The (100) facet of BaInP (Pnma, orthorhombic) (11.4 Å film) was studied in r2SCAN, where its calculated bandgap energy equals 0.0 eV.
Within LDA, Sr2Ti2Bi2OF2 (I4/mmm, tetragonal) is found to have an electronic density of states near the Fermi level (within about 0.2 eV) of 0.376 states/eV per atom.
Within vdW-DF3-opt2, In2Au2Sn (P-3m1, trigonal) is found to have an electronic density of states near the Fermi level (within about 0.2 eV) of 0.382 states/eV per atom.
Within r2SCAN, In incorporated on the Ge sublattice (In_Ge) in copper germanium sulfide (Cu2GeS3) (Imm2, orthorhombic) (1 in 5) is found to have an energy of substitution of -0.9 eV.
Within vdW-DF2, Al incorporated on the Si sublattice (Al_Si) (3-fold site) in Sc2FeSi2 (C2/m, monoclinic) (1 in 12) (remark: doubtful: it includes the strain energy of another functional's geometry) is found to have an energy of substitution of 0.5 eV.
Within N12, cesium hexachloroplumbate(IV) (Cs2PbCl6) (P-3m1, trigonal) is found to have a volume per atom of 36 Å³ per atom. Experiment gives Cs2PbCl6 (Fm-3m) a volume of 31.38 Å³/atom (diffraction).
A neutral Ge-site vacancy (V_Ge) (site 3 of 10) in Ge10Si3C3 (P3m1, trigonal) (48-atom cell, from the pure elements) was studied in PET-MAD-S 1.6 (machine-learned potential) (remark: doubtful: a label or description may not fit the structure that was computed), where its defect formation energy equals 0.7 eV.
Within PBEsol, the (11-20) facet of BaFeO6I (P312, trigonal) (5.2 Å film) (remark: not the ground state; doubtful) is found to have a surface energy of 0.2 J/m2.